DFT results

compound, space group, case, method, remark, result, measured
InB3N4, P-43m, -, PET-OMat-S (machine-learned potential), without LO-TO splitting, highest phonon wavenumber at q = 0 (without LO–TO splitting) 952 cm-1, -
Ru2GeSi, P4/mmm, -, DFT-PBEsol, without LO-TO splitting, highest phonon wavenumber at q = 0 (without LO–TO splitting) 404 cm-1, -
BeWO4, "F-43m, No. 216", -, DFT-PBEsol, -, G_VRH 28.18 GPa; E_VRH 76.26 GPa; Poisson's ratio ν_H in the Hill approximation 0.353; v_L (polycrystal) 5.917 km/s; transverse sound velocity v_t of the polycrystalline aggregate 2.819 km/s, -
Pd2In3, "P-3m1, No. 164", -, DFT-PBEsol, -, mean density of states in a window of roughly ±0.2 eV centred on E_F 0.285 states/eV per atom; free-carrier plasma energy averaged over all directions 5.673 eV; Drude ħω_p (ab-plane component) 6.069 eV; intraband plasma energy for polarisation parallel to the c axis 4.784 eV; orientation-averaged ρλ product 14.56 10⁻¹⁶ Ω m²; basal-plane resistivity scaling figure of merit (ρ_0λ) 13.03 10⁻¹⁶ Ω m², -
rutile SnO2, -, at 8 GPa, DFT-PBEsol, -, lattice constant a 4.699 angstrom; c 3.199 angstrom; D_calc 7.084 g/cc; average nearest-neighbor distance 2.033 angstrom; minimum distance from O to its nearest neighbors 2.033 angstrom; longest O bond length in the first coordination shell 2.055 angstrom, "SnO2 (cassiterite, P42/mnm) at ambient pressure: a = 4.73, c = 3.18 Å, density 6.99 g/cm³ (pure material)"
alpha-ThSi2-type CaSi2, -, -, DFT-r2SCAN, -, mean density of states in a window of roughly ±0.2 eV centred on E_F 0.239 states/eV per atom, -
B1 PbSe, -, -1% uniaxial strain along [001], DFT (LDA), -, strain energy 1.285 meV/atom; uniaxial stress σ (positive in tension) -1.552 GPa, -
zinc-blende CdSe, "F-43m, No. 216", +0.8% biaxial strain in the (111) plane, PBE0@PBE, -, theoretical minimum direct energy gap 2.008 eV, "unstrained CdSe (zincblende, F-43m): band gap 1.67 eV"
Sc2InN3, "I4/mmm, No. 139", -0.75% biaxial strain in the (001) plane, PET-OMat-S (machine-learned potential), -, strain energy 1.469 meV/atom; direction-averaged in-plane stress σ_ip (positive for tension) -2.657 GPa, -
RuAl2, "I4/mmm, No. 139", -, DFT-PBEsol, -, c33 287.9 GPa; c44 174.6 GPa; maximum zone-centre vibrational frequency of the computational cell 449.2 cm-1; Poisson's ratio ν_H in the Hill approximation 0.209; v_L (polycrystal) 7.494 km/s; transverse sound velocity v_t of the polycrystalline aggregate 4.545 km/s, -
CsCl-type RuSi, Pm-3m, -, DFT-PBE, without LO-TO splitting, highest phonon wavenumber at q = 0 (without LO–TO splitting) 220 cm-1, -
WSiC2, "P3m1, No. 156", -, RPBE, -, theoretical bandgap 0.00 eV, -
GaP, -, +0.8% biaxial strain in the (001) plane, revTPSS, -, conduction-band effective mass 0.31 mₑ, "GaP (F-43m): electron mass 0.25 m_e (n-type, cyclotron mass, B along [100], pulsed-field cyclotron resonance)"
Janus SnSSe, -, +1% biaxial strain in the (0001) plane, DFT (LDA), -, strain energy 1.633 meV/atom; direction-averaged in-plane stress σ_ip (positive for tension) 1.109 GPa, -
Al2PSb, "P-4m2, No. 115", "+2% uniaxial strain along [100], other dimensions held", PBE+D3(BJ), -, strain energy 3.694 meV/atom; uniaxial stress σ (positive in tension) 2.408 GPa, -
AlB2-type NbB2, "P6/mmm, No. 191", -, PET-MAD-S 1.6 (machine-learned potential), -, bulk modulus B_0 198 GPa, -
Na, Im-3m, -, EAM (force field), -, atomic volume 39.5 Å³/atom, "volume 37.98 Å³/atom (78 K, diffraction)"
chalcopyrite AgGaTe2, -, -, PET-OMAD-S (machine-learned potential), -, bulk modulus B_0 46 GPa, "bulk modulus 41.2 GPa (by x-ray diffraction under pressure, on a powder)"
NaNCO, "R3m, No. 160", at 2.5 GPa, DFT (LDA), -, atomic volume 12.1 Å³/atom, NaNCO (R3m) at ambient pressure: volume 13.93 Å³/atom (diffraction)
ZrNbC2, "P4/mmm, No. 123", 1 + 1 superlattice, DFT-PBEsol, -, heat of formation -0.78 eV/atom, -
B3 BeS, -, -3% uniaxial strain along [111], DFT-PBEsol, -, lattice constant a 4.807 angstrom; D_calc 2.459 g/cc; average nearest-neighbor distance 2.058 angstrom; minimum distance from S to its nearest neighbors 2.058 angstrom; longest S bond length in the first coordination shell 2.089 angstrom; mean lateral strain ε_lat 0.550 %, "unstrained BeS (ZnS type, F-43m): density 2.36 g/cm³; unstrained BeS (sphalerite, F-43m): a = 4.865 Å (298 K)"
ZnO, "F-43m, No. 216", -, rSCAN, -, total energy per atom referenced to the wurtzite (B4) structure 8.66 meV/atom, -
β-Li3N, -, -, WC, -, atomic volume 8.8 Å³/atom, Li3N (P6/mmm): volume 11.36 Å³/atom (diffraction)
rutile GeO2, P42/mnm, -, DFT-PBE, -, theoretical bandgap 1.13 eV, "band gap 4.68 eV (rutile, 10 K, optical absorption)"
graphite (C), "P6_3/mmc, No. 194", +1% biaxial strain in the (0001) plane, rev-vdW-DF2, -, G_VRH 118.1 GPa; E_VRH 278.6 GPa; c11 987.1 GPa; c12 151.9 GPa; c13 -9.79 GPa; c33 40.63 GPa, "unstrained C (graphite, P63/mmc): shear modulus 9.7 GPa (polycrystal, 298 K, isotropic graphite, extrapolated to zero porosity), Young's modulus 1000 GPa (single crystal, whisker, tensile along whisker axis), C11 1060 GPa (single crystal, 293 K), C12 180 GPa (300 K), C13 15 GPa (298 K, highly ordered pyrolytic graphite, in air), C33 36.5 GPa (velocity of sound)"
α-Sn, "Fd-3m, No. 227", +3% biaxial strain in the (001) plane, DFT-PBEsol, -, D_calc 5.485 g/cc; average nearest-neighbor distance 2.860 angstrom; minimum distance from Sn to its nearest neighbors 2.860 angstrom; longest Sn bond length in the first coordination shell 2.860 angstrom; strain along the (001) plane normal -3.144 %, "unstrained Sn (gray tin, Fd-3m): density 5.765 g/cm³"
B1 ZnSe, -, -, MACE-MPA-0 (machine-learned potential), -, heat of formation -0.43 eV/atom, ZnSe (F-43m): formation enthalpy -0.846 eV/atom
beta1-Cu3Al, Fm-3m, -, DFT-r2SCAN, -, mean density of states in a window of roughly ±0.2 eV centred on E_F 0.256 states/eV per atom; average Fermi velocity 12.24 10⁵ m/s; free-carrier plasma energy averaged over all directions 9.278 eV; orientation-averaged ρλ product 7.113 10⁻¹⁶ Ω m², -
AlBN2, "P3m1, No. 156", "-2.25% uniaxial strain along [1-100], other dimensions held", DFT-PBE, -, directionally averaged hole effective mass (harmonic mean) 0.844 mₑ; strain energy 6.194 meV/atom; uniaxial stress σ (positive in tension) -10.32 GPa, -
WP, "P-6m2, No. 187", -, DFT (LDA), -, mean density of states in a window of roughly ±0.2 eV centred on E_F 0.371 states/eV per atom; average Fermi velocity 6.962 10⁵ m/s; free-carrier plasma energy averaged over all directions 6.071 eV; Drude ħω_p (ab-plane component) 5.681 eV; intraband plasma energy for polarisation parallel to the c axis 6.785 eV; orientation-averaged ρλ product 10.21 10⁻¹⁶ Ω m², -
Ag3OI, "Pm-3m, No. 221", -, PBEsol+D3(BJ), -, atomic volume 18.1 Å³/atom, -
B2 ScRu, Pm-3m, +1% biaxial strain in the (001) plane, DFT-PBEsol, -, basal-plane resistivity scaling figure of merit (ρ_0λ) 6.495 10⁻¹⁶ Ω m²; ρλ along the c-axis 6.222 10⁻¹⁶ Ω m²; strain energy 2.643 meV/atom; direction-averaged in-plane stress σ_ip (positive for tension) 2.692 GPa, -